DFT results

Within r2SCAN+rVV10, kagome metal CsTi3Bi5 is found to have an atomic volume of 30.2 Å³/atom.
Within r²SCAN, Mo13N24 (No. 187) is found to have an atomic volume of 9.5 Å³/atom.
Within r²SCAN, ScZr2PS4 (R-3m) is found to have an atomic volume of 21.6 Å³/atom.
GdSc22AlTe12S24 (Pmm2) was studied in r2SCAN+rVV10, where its atomic volume equals 25.1 Å³/atom.
LaHfO3F (Pc) was studied in r²SCAN, where its atomic volume equals 14.4 Å³/atom.
Within r²SCAN, La2Po3 (No. 166) is found to have an atomic volume of 43.6 Å³/atom.
K4Li3Tl2Ga3F18 (No. 166) was studied in r²SCAN, where its atomic volume equals 13.2 Å³/atom.
H2Si2O3 (No. 150) was studied in r2SCAN+D4, where its atomic volume equals 14.5 Å³/atom. In experiments on H2Si2O3 (R-3), the volume is 12.79 Å³/atom (100 K, diffraction).
Ca6NiGe5 (No. 11) was studied in PBEsol, where its atomic volume equals 23.9 Å³/atom.
TiTa2W5Hg (P4/nmm) was studied in r²SCAN, where its atomic volume equals 16.9 Å³/atom.
Within LDA, WReAl2Ge2 (No. 99) is found to have an atomic volume of 14.2 Å³/atom.
CsTaF6 (No. 166) was studied in r²SCAN, where its atomic volume equals 19.0 Å³/atom.
Within r²SCAN, NiTh2S4 (P21) is found to have an atomic volume of 21.5 Å³/atom.
Within r²SCAN, NbO2 (Pna21) is found to have an atomic volume of 11.7 Å³/atom. In experiments on NbO2 (I41/a), the volume is 11.72 Å³/atom (diffraction).
Within r²SCAN, KC8 (Fddd) is found to have an atomic volume of 12.5 Å³/atom.
Within r²SCAN, MgPH (No. 129) is found to have an atomic volume of 18.7 Å³/atom.